Simulation summary

InGa5SbAs5 (P3m1) (+2% biaxial strain in the (0001) plane, other dimensions held) was studied in PET-MAD-S 1.6+D3(BJ) (machine-learned potential), where its energy relative to the unstrained cell equals 8.693 meV/atom and its mean in-plane stress, positive in tension equals 2.745 GPa.
AlIn7As6Sb2 (Pm) was studied in BLYP, where its calculated band gap equals 0.0 eV.
spinel cadmium indate was studied in HSE06@PBE, where its calculated smallest direct gap equals 2.523 eV.
Within DFT-PBE, EuSrO2 (P2/m) (+1.2% uniaxial strain along [001]) is found to have a density of states within about 0.4 eV of the Fermi level of 0.542 states/eV per atom, a spin polarisation near the Fermi level of 81.63 %, a largest spin moment on one atom of 6.590 μB, an energy relative to the unstrained cell of 1.034 meV/atom and a uniaxial stress, positive in tension of 1.664 GPa.
In6SbAs2P3 (P31m) (biaxially strained by +1% in the (0001) plane) was studied in GFN1-xTB (tight binding) (remark: without LO-TO splitting), where its top optical phonon equals 323 cm⁻¹.
Within AM05, Sc2MgC2 (P-6m2) (biaxially strained by -0.5% in the (0001) plane) (remark: without LO-TO splitting) is found to have a top optical phonon of 607 cm⁻¹.
Within PET-OMAD-S+D3(BJ) (machine-learned potential), ordered InP0.25As0.75 (Cmm2) is found to have a shear modulus (Hill average) of 26.57 GPa, a Young's modulus (Hill average) of 69.70 GPa, a Poisson's ratio (Hill average) of 0.312, a Vickers hardness (empirical estimate) of 4.012 GPa, a longitudinal speed of sound in a polycrystal of 4.177 km/s and a transverse speed of sound in a polycrystal of 2.185 km/s.
Within hybrid DFT (HSE06), MoO2 (molybdenum dioxide) (Fd-3m) is found to have a calculated band gap of 0.0 eV.
Within GLLB-SC, Ti3GeO8 (Pm) is found to have a calculated band gap of 5.3 eV.
NiCoIn (P63/mmc) was studied in DFT (r2SCAN), where its density of states within about 0.2 eV of the Fermi level equals 1.068 states/eV per atom, its spin polarisation near the Fermi level equals -60.93 % and its largest spin moment on one atom equals 1.532 μB.
VWS2Se2 (P3m1) was studied in PBE+D3(BJ), where its net moment equals 0.1 μB per atom.
Within DFT-PBE, an atomically thin sheet of SnCaO2 (both in-plane lattice constants changed by -1.6%) is found to have an energy relative to the unstrained cell of 3.278 meV/atom and a mean in-plane stress, positive in tension of -0.780 N/m.
Hg3Se2Te (P6_3mc) was studied in DFT (r2SCAN) (remark: doubtful), where its energy of formation equals -0.2 eV per atom.
Within WC, fluorite calcium fluoride (biaxially strained by +1% in the (001) plane) is found to have an energy relative to the unstrained cell of 1.643 meV/atom and a mean in-plane stress, positive in tension of 1.899 GPa.
Within DFT-PBEsol, Sn2SrAs2 (R-3m) (biaxially strained by -1.6% in the (0001) plane) (remark: without LO-TO splitting) is found to have a top optical phonon of 196 cm⁻¹.
In the lab, unstrained Ba3PbO (Pm-3m) shows a volume of 32.54 Å³/atom (diffraction). Within r2SCAN+D3(BJ), inverse perovskite Ba3PbO (Pm-3m) (-1.6% biaxial strain in the (001) plane) is found to have a volume of 32 Å³ per atom.
Within DFT (r2SCAN), Ga3AlAsP3 (R3m) is found to have an energy of formation of -0.5 eV per atom.
Within DFT-PBEsol, Na3AgO2 (R-3m) is found to have a mean electron mass of 0.76 electron masses.
MoNb (Cmmm) was studied in DFT (r2SCAN), where its lowest optical phonon at the zone centre (negative if imaginary) equals 197.5 cm⁻¹.
ordered InAs0.8Sb0.2 (I-4m2) (+2.25% [100]/[001] shear strain) was studied in DFT-PBEsol, where its calculated band gap equals 0.0 eV.
In the lab, unstrained In0.5Ga0.5P (phase not stated) shows a band gap of 1.8 eV. ordered In0.5Ga0.5P (P-4m2) (fixed InGaAs2 cell) was studied in hybrid DFT (HSE06), where its calculated band gap equals 1.1 eV.
Within DFT-PBEsol, ordered Si0.5Sn0.5 (P6_3/mmc) is found to have a density of states within about 0.2 eV of the Fermi level of 0.517 states/eV per atom, a mean Fermi velocity of 10.60 10⁵ m/s, a shear modulus (Hill average) of 25.15 GPa, a Young's modulus (Hill average) of 67.35 GPa, an elastic constant C11 of 86.73 GPa and an elastic constant C12 of 50.18 GPa.
TiSiC2 (P6_3mc) (biaxially strained by -2% in the (0001) plane) was studied in WC, where its calculated band gap equals 0.7 eV.
WTe2 (tungsten ditelluride) (Pmn2_1) was studied in PBE+D3(BJ), where its density of states within about 0.4 eV of the Fermi level equals 0.292 states/eV per atom.
TiKPCl (R3m) (ε_[0001] = -3%, uniaxial) was studied in PET-OMat-S (machine-learned potential), where its energy relative to the unstrained cell equals 3.796 meV/atom and its uniaxial stress, positive in tension equals -1.718 GPa.
Measurements on Si3N4 (P63/m) find a volume of 10.40 Å³/atom (295 K, diffraction). Within SevenNet-0 (machine-learned potential), willemite-II silicon nitride is found to have a volume of 10 Å³ per atom.
Within LAK, TiZr2Pb3O9 (Amm2) is found to have a calculated smallest direct gap of 3.462 eV.
Within MACE-MPA-0 (machine-learned potential), ZnV2O6 (C2) (+0.75% biaxial strain in the (001) plane) is found to have an energy relative to the unstrained cell of 0.496 meV/atom and a mean in-plane stress, positive in tension of 0.717 GPa.
Within DFT-PBE, Sn2PbSrO6 (Amm2) is found to have a volume of 14 Å³ per atom.
In experiments on ZnLi (Fd-3m), the volume is 15.14 Å³/atom (diffraction). ZnLi (Pm-3m) was studied in DFT (LDA), where its volume equals 13 Å³ per atom.
In the lab, Sc (α, close-packed hexagonal, P63/mmc) shows a shear modulus of 29.1 GPa (300 K). In the lab, Sc (α, hcp, P63/mmc) shows a Young's modulus of 75.2 GPa (300 K). face-centered cubic scandium was studied in DFT-PBEsol, where its density of states within about 0.2 eV of the Fermi level equals 1.840 states/eV per atom, its mean Fermi velocity equals 2.679 10⁵ m/s, its shear modulus (Hill average) equals 25.09 GPa, its Young's modulus (Hill average) equals 65.19 GPa, its elastic constant C11 equals 74.17 GPa and its elastic constant C12 equals 44.04 GPa.
Within DFT (r2SCAN), Ca3SiTe (P3m1) (fixed Ca3SiSe cell) is found to have a mean distance to the nearest neighbour of 3.023 Å and a mean distance from the Te site to its 7 nearest neighbours of 3.292 Å.